| Formula | Symmetry | Case | measured | Theory | Remark | Result |
|---|---|---|---|---|---|---|
| HfZrN2 | P4/mmm | +1% biaxial strain in the (100) plane | - | PET-OMAD-S (machine-learned potential) | - | average volume per atom 11.7 Å^3/atom |
| Fe4CoPt2Ni | Amm2 | +3.6% shear strain between [001] and [010] | - | PBEsol | - | magnetization M 1.68 μB/atom |
| ordered CdGa1.5Al1.5 | P-4m2 | - | - | WC | doubtful: it includes the strain energy of another functional's geometry | E_form 0.09 eV/atom |
| MoPtS4 | P-3m1 | +1% uniaxial strain along [0001] | - | GFN1-xTB (tight binding) | - | near-Fermi-level density of states (DOS, window half-width ≈ 0.4 eV) 0.385 states/eV per atom |
| ordered Ge0.75Si0.25 | P-4m2 | +2% uniaxial strain along [001], other dimensions held | - | Tersoff (force field) | without LO-TO splitting | highest-frequency Γ mode without LO–TO splitting 418 1/cm |
| RbRu2Ge2 | Fddd | +2% biaxial strain in the (100) plane | - | PBE | - | average volume per atom 22.6 Å^3/atom |
| T′-phase neodymium cuprate | - | -3% biaxial strain in the (001) plane | Nd2CuO4 (I4/mmm): ordered moment 1.3 μB (for Nd, roughly, at 0.4 K, by neutron scattering, on a single crystal) | r2SCAN | - | electronic density of states at the Fermi level N(EF) 1.615 states/eV per atom; degree of spin polarisation around EF 95.11 %; maximum spin magnetic moment on a single atom 2.819 μ_B |
| ordered InSe0.5S0.5 | P2_1/m | - | - | GW (G₀W₀@PBE) | - | calculated band gap 1.21 eV |
| wurtzite lithium bromide | - | -3% uniaxial strain along [1-100] | unstrained LiBr (rock salt, Fm-3m): band gap 7.6 eV (mostly low-temperature values) | GW (G₀W₀@PBE) | - | calculated band gap 7.37 eV |
| NiTe (nickel(II) telluride) | P6_3/mmc | on the lattice of PdTe | - | MACE-MPA-0 (machine-learned potential) | - | softest optical mode frequency at q = 0 (negative if unstable) 73.99 1/cm |
| Y3Ir2Ga2Sb2 | C2/m | +1% uniaxial strain along [001] | - | PBEsol | - | average volume per atom 20.5 Å^3/atom |
| RhCuAl2 | P4mm | +2% biaxial strain in the (001) plane | - | r2SCAN | - | near-Fermi-level density of states (DOS, window half-width ≈ 0.2 eV) 0.438 states/eV per atom; average Fermi velocity 4.983 10⁵ m/s |
| ordered RbCl0.5Br0.5 | P4/mmm | - | - | HSE06+D3(BJ) | - | calculated min. direct gap 5.403 eV |
| fergusonite YNbO4 | C2/c | -2.4% uniaxial strain along [100] | unstrained YNbO4 (monoclinic fergusonite, C2/c): band gap 4.55 eV (powder, UV-vis diffuse reflectance) | PBEsol | - | calculated band gap 3.45 eV |
| CsCl (cesium chloride) | Pm-3m | - | CsCl (Pm-3m): highest zone-centre phonon 101 cm⁻¹ (film, far-infrared transmission) | AM05 | without LO-TO splitting | highest-frequency Γ mode without LO–TO splitting 86 1/cm |
| ordered SrHf0.5Zr0.5O3 | Fm-3m | - | - | r2SCAN | - | average volume per atom 14.1 Å^3/atom |
| wurtzite MnO | P63mc | no spin | - | AM05 | - | near-Fermi-level density of states (DOS, window half-width ≈ 0.4 eV) 0.803 states/eV per atom |
| ZrTaPtZn | P4mm | - | - | PBEsol | - | E_form -0.34 eV/atom |
| ordered Sn0.1Si0.4Ge0.5 | I-4 | - | - | PBEsol | doubtful | electron effective mass m* 0.26 mₑ |
| ordered TiSi0.5Ge0.5N2O | P1 | -1% biaxial strain in the (001) plane | - | PBEsol | - | calculated band gap 2.48 eV |
| BaCuP | P63/mmc | at 1 GPa | BaCuP (P63/mmc) at ambient pressure: a = 4.239 Å (X-ray diffraction) | r2SCAN | - | lattice constant a 4.171 Å; c 9.148 Å; density 5.586 g/cc; average nearest-neighbor distance ⟨dNN⟩ 2.713 Å; P-site bond length averaged over the 3 nearest neighbours 2.408 Å |
| Ti2CrN3 | Immm | - | - | LDA | - | magnetization M 0.32 μB/atom |
| beta-copper(I) iodide | P-3m1 | - | CuI (F-43m): band gap 2.95 eV (298 K) | GW (G₀W₀@PBE) | - | calculated min. direct gap 2.627 eV |
| TaSiGe2 | P-4m2 | - | - | PBE | - | E_form 0.69 eV/atom |